When CuAgSi4N6 in P-6m2, #187 is calculated with HSE06 hybrid DFT, the computed smallest direct gap is 1.395 eV.

We ran HSE06@PBE on AlH3 in R-3c (at 5 GPa) and found that its computed smallest direct gap is 4.341 eV. When AlH3 (R-3c) at ambient pressure is measured, the optical gap is 3.72 eV (powder, UV-vis diffuse reflectance absorption edge).

When scheelite-type CaMoO4 in I4_1/a, #88 (sheared by +2.25% between the [110] and [001] axes) is calculated with HSE06 hybrid DFT, the computed smallest direct gap is 5.048 eV, the hole mass (harmonic mean over directions) is 2.130 m_e, the energy relative to the unstrained cell is 0.711 meV/atom and the shear stress is 0.764 GPa. As measured, unstrained CaMoO4 (I41/a) has a band gap of 3.87 eV (powder, optical band gap).

When ScSb2O4Cl in P4/mmm, #123 is calculated with HSE06 hybrid DFT, the computed smallest direct gap is 2.459 eV and the hole mass (harmonic mean over directions) is 0.689 m_e.

When Zr2Sn3Se10 in C2/m (-1.6% uniaxial strain along [010]) is calculated with r2SCAN+D3(BJ), the computed smallest direct gap is 0.927 eV.

When double perovskite Ba2ScTaO6 is calculated with DD-r2SCANH, the computed smallest direct gap is 5.335 eV. In experiments on Ba2ScTaO6 (Fm-3m), the band gap is 4.66 eV (powder, diffuse reflectance).

When CsRbSrH4 in Cmcm, #63 is calculated with r2SCAN0, the computed smallest direct gap is 4.891 eV.

We ran DFT-LDA on KBiSeTe in R3m, #160 and found that its computed smallest direct gap is 1.359 eV.

When Na8Mo2N4SO3 in P1 is calculated with sX-LDA, the computed smallest direct gap is 2.968 eV.

We ran HSE06+D3 on AsS in C2/c, #15 (under 1.5 GPa) and found that its computed smallest direct gap is 2.331 eV.

We ran evGW@r2SCAN on Rb4CdAs2 in R-3m, #166 and found that its computed smallest direct gap is 1.862 eV.

We ran r2SCAN0 on delafossite CuAlO2 in R-3m (-1% uniaxial strain along [0001]) and found that its computed smallest direct gap is 4.991 eV.

When Sc2Al3BN6 in R3, #146 (lattice parameters set to Ga2Al3BN6 values) is calculated with HSE06 hybrid DFT, the computed smallest direct gap is 4.809 eV.

When In6WO12 in R-3, #148 ((11-20)-plane biaxial strain: +1.5%, cell clamped out of plane) is calculated with HSE06 hybrid DFT, the computed smallest direct gap is 3.581 eV and the mean in-plane stress, positive in tension is 5.644 GPa.

When InSnTe in R-3m, #166 is calculated with r2SCAN+rVV10 (remark: doubtful: the gap is so narrow that the bands may be crossed or inverted), the computed smallest direct gap is 0.056 eV.

We ran B1WC on BaAg2GeS3Se in P2_1, #4 and found that its computed smallest direct gap is 1.517 eV.

When In2Al4As5Sb in P3m1 (at 2 GPa) is calculated with B3PW91, the computed smallest direct gap is 1.606 eV.

We ran WC on CsClF2 in P6_3/mmc, #194 and found that its computed smallest direct gap is 3.486 eV.

We ran PBEsol+D3(BJ) on MgCdSn4O6 in Pm, #6 (ε_biax = +2% in the (001) plane) and found that its computed smallest direct gap is 1.011 eV.

When CO2 in Pa-3 (at 1.5 GPa) is calculated with v2-sregTM, the computed smallest direct gap is 6.961 eV.

When CaC2-II in C2/c (on the lattice of EuC2) is calculated with DFT (PBEsol), the computed smallest direct gap is 2.295 eV.

When Rh4Sb4SeS3 in R3, #146 is calculated with HSE06 hybrid DFT, the computed smallest direct gap is 1.771 eV and the hole mass (harmonic mean over directions) is 0.341 m_e.

When AuInGeSe2S2 in C2, #5 (under uniaxial strain of -1.6% in the [100] direction) is calculated with HSE06 hybrid DFT, the computed smallest direct gap is 1.729 eV, the hole mass (harmonic mean over directions) is 0.346 m_e, the energy relative to the unstrained cell is 1.616 meV/atom and the uniaxial stress, positive in tension is -1.242 GPa.

We ran r2SCAN meta-GGA on ordered PbSe0.5S0.5 in P-4m2, #115 and found that its computed smallest direct gap is 1.125 eV. Experiment gives PbSe0.5S0.5 (alloy, Fm-3m) a band gap of 0.33 eV (300 K).

We ran DD-RSH-CAM on Xe in P6_3/mmc, #194 (under 8 GPa) and found that its computed smallest direct gap is 9.444 eV. As measured, Xe (Fm-3m) at ambient pressure has a band gap of 9.3 eV (exciton series limit in absorption and reflection).

When Sc2Bi4O9 in C2/m, #12 is calculated with revTPSS, the computed smallest direct gap is 1.602 eV.

When C22H12N2O2S in P-1, #2 is calculated with optB88-vdW, the computed smallest direct gap is 0.968 eV.

When Cd6STe5 in P3m1 is calculated with HSE06 hybrid DFT, the computed smallest direct gap is 1.203 eV and the median energy of the optical transitions is 5.056 eV.

We ran r2SCANh on Ba2AsH in P4/nmm, #129 and found that its computed smallest direct gap is 1.459 eV.

We ran HSE06 hybrid DFT on Cd4GeSiO8 in P2/m, #10 (ε_biax = +1.6% in the (010) plane) and found that its computed smallest direct gap is 2.184 eV.

We ran DFT-LDA on Hf2ZrSn2Se10 in P-3m1, #164 (ε_biax = -1% in the (0001) plane) and found that its computed smallest direct gap is 0.862 eV.

When AgAuZnSiS4 in I-4, #82 (ε_biax = +1% in the (001) plane) is calculated with B1WC, the computed smallest direct gap is 1.825 eV.